LiZr₃In₄ (space group P4/mmm); linear response in r²SCAN; electron-phonon coupling constant λ: 0.34
VSe5 (space group P-1); r²SCAN+rVV10; calculated bandgap energy: 1.1 eV
Ba₃ZnIn (space group Pmc2₁), (010) surface plane; DFT (r2SCAN); surface formation energy: 0.4 J/m^2
Bi₂O₂Se (space group I4/mmm); DFT (r2SCAN); calculated Kane energy at the minimum direct band gap: 5.88 eV
ringwoodite (Mg₂SiO₄), temperature: 300, grain: 20; DFT (PBEsol); PBEsol phonon thermal conductivity in the c direction at 300 K from the Boltzmann transport equation: 30.19 W/(m K) [experimental value: Mg2SiO4 (forsterite, Pnma): thermal conductivity = 5.12 W/(m K) (average over directions)]
calcite-type ZnCO₃; an optimally tuned hybrid (PBE-based); tuned short-range exact-exchange mixing parameter: 31.5 %; spread of the Wannier function used for tuning: 0.98 Å²
Ta₃Pd₂ (space group R3̄m); r²SCAN+rVV10; net spin moment: 0.0 μB/atom
CdGaSbTe (space group Pmn2₁), temperature: 300; hybrid DFT (HSE06); lattice thermal cond. κ_latt ∥ c (T = 300 K, HSE06, Boltzmann eq.): 6.23 W/(m K)
Ba₃RhZn₂ (space group Pnma); DFT (r2SCAN); net spin moment: 0.0 μB/atom
Hf4NbC4 (space group I4/m); DFT (r2SCAN); net spin moment: 0.0 μB/atom
SiTeS (space group P2₁/c); vdW-DF-cx; net spin moment: 0.0 μB/atom
pyrochlore In₂Ge₂O₇, temperature: 300; Boltzmann equation in PET-MAD, on a structure that the potential relaxed and DFT didn't; fractional contribution of the wave-like channel to κ_ph at T = 300 K from the BTE using a machine-learning potential (MLP): 28.24 %; 4-phonon scattering normalised by total scattering for heat-transporting modes at 300 K (phonon Boltzmann equation, MLFF): 14.2 %; Λ_50 at 300 K (phonon BTE, MLIP): 9.7 nm; phonon thermal conductivity along a at 300 K from the BTE with MLIP force constants: 3.15 W/(m K); b-axis lattice thermal conductivity at 300 K (machine-learned interatomic potential, phonon BTE): 3.15 W/(m K); c-axis κ_lat at 300 K from Boltzmann transport with a machine-learned force field: 3.15 W/(m K)
fergusonite LuNbO₄; TASK; calculated bandgap energy: 4.6 eV
T′-La₂CuO₄ (space group I4/mmm); DFT (r2SCAN); volume per atom: 14 A^3/atom [experimental value: La2CuO4 (Cmce): volume = 13.63 Å³/atom (diffraction)]
orthorhombic LaScO₃ (space group Pnma); r²SCAN with independent particles and HSE06's gap, at 589 nm; refractive-index anisotropy Δn at 589 nm (when below the direct energy gap): 0.037; n at 589 nm (for ħω < direct E_g): 2.08
LaAlGe₂ (space group P3̄m1); DFT (r2SCAN); r2SCAN pairing gap variation over the Fermi surface, with spin-orbit correction if any: 92 %; clean-limit λ_L (r2SCAN, SOC-corrected where applicable): 76 nm; clean-limit coherence length (r2SCAN, with any SOC correction): 88 nm; electron–phonon coupling constant times mean square phonon energy (r2SCAN, including any spin–orbit correction): 199 meV²; logarithmic average phonon frequency ω_log in r2SCAN, including any spin-orbit correction: 9.0 meV